{"formula": "Zn4S3O", "sg": "No. 215", "xc": "HSE06@PBE", "theoretical minimum direct band gap [eV]": 2.170}
{"formula": "VTaO5", "sg": "No. 10", "case": "under 5 GPa pressure", "xc": "PBEsol", "theoretical minimum direct band gap [eV]": 0.986}
{"formula": "SnCd2GeO6", "sg": "No. 146", "xc": "AM05+U", "theoretical minimum direct band gap [eV]": 0.922}
{"formula": "MoSSe", "sg": "No. 164", "case": "under uniaxial strain of +3% in the [0001] direction", "xc": "LDA", "theoretical minimum direct band gap [eV]": 1.674}
{"formula": "HgCd2S3", "sg": "No. 156", "xc": "PBEsol0", "theoretical minimum direct band gap [eV]": 1.615}
{"formula": "Zr2CaSrO6", "sg": "No. 123", "xc": "HSE06@PBE", "theoretical minimum direct band gap [eV]": 5.595}
{"formula": "Ba2YTaO6 (barium yttrium tantalate)", "sg": "No. 225", "xc": "HSEsol", "theoretical minimum direct band gap [eV]": 4.860, "experiment": "band gap = 4.6 eV (powder, diffuse reflectance)"}
{"formula": "GaScO3", "sg": "No. 155", "case": "-2.4% (0001) biaxial strain", "xc": "r2SCAN", "theoretical minimum direct band gap [eV]": 5.107}
{"formula": "AgKBrI", "sg": "No. 160", "case": "under 1 GPa pressure", "xc": "PBE", "theoretical minimum direct band gap [eV]": 2.270}
{"formula": "orthorhombic barium metatitanate", "xc": "PBE", "theoretical minimum direct band gap [eV]": 2.902, "experiment": "BaTiO3 (P4mm): smallest direct gap = 3.05 eV (298 K, optical absorption)"}
{"formula": "TlLiI2", "sg": "P4/mmm", "xc": "r2SCAN+rVV10", "theoretical minimum direct band gap [eV]": 2.283}
{"formula": "VNb2TaO10", "sg": "No. 6", "case": "under uniaxial strain of -2.4% in the [010] direction", "xc": "PBE", "theoretical minimum direct band gap [eV]": 1.808}
{"formula": "ZrSi3O8", "sg": "No. 156", "xc": "HSE06", "theoretical minimum direct band gap [eV]": 6.057}
{"formula": "Ta2O5 (ditantalum pentoxide)", "sg": "No. 8", "case": "under uniaxial strain of +1.5% in the [001] direction", "xc": "HSE06@PBE", "theoretical minimum direct band gap [eV]": 4.966, "experiment": "unstrained Ta2O5 (Amm2): band gap = 4.0 eV (powder, diffuse reflectance)"}
{"formula": "Bi2O2Se (bismuth oxyselenide)", "sg": "No. 139", "case": "-1.6% (001) biaxial strain", "xc": "HSE06@PBE", "theoretical minimum direct band gap [eV]": 2.273}
{"formula": "ZnMgCd2S4", "sg": "No. 17", "xc": "PBE0@PBE", "theoretical minimum direct band gap [eV]": 3.595}
{"formula": "PbSnO3 (lead metastannate)", "sg": "No. 38", "xc": "GW (G0W0@PBEsol)", "theoretical minimum direct band gap [eV]": 2.900, "experiment": "PbSnO3 (Fd-3m): band gap = 2.8 eV (powder, UV-vis diffuse reflectance)"}
{"formula": "CTi2O6", "sg": "No. 5", "xc": "mBJ", "theoretical minimum direct band gap [eV]": 4.147}
{"formula": "AlYN2", "sg": "No. 166", "xc": "GW (G0W0@PBEsol)", "theoretical minimum direct band gap [eV]": 3.075}
{"formula": "CsRbPtCl6", "sg": "F-43m", "case": "at 4 GPa", "xc": "PBEsol", "theoretical minimum direct band gap [eV]": 1.502}
{"formula": "Pb2HfTiO6", "sg": "P4/mmm", "xc": "HSE06", "theoretical minimum direct band gap [eV]": 2.817}
{"formula": "TiO2", "sg": "Pca21", "case": "on the lattice of HfO2", "xc": "HSEsol", "theoretical minimum direct band gap [eV]": 3.584, "experiment": "unstrained TiO2 (anatase, I41/amd): smallest direct gap = 3.5 eV"}
{"formula": "WMoTe3S", "case": "freestanding sheet", "xc": "r2SCAN", "theoretical minimum direct band gap [eV]": 1.128}
{"formula": "PbCdS2", "sg": "P3m1", "xc": "HSE03", "theoretical minimum direct band gap [eV]": 2.462}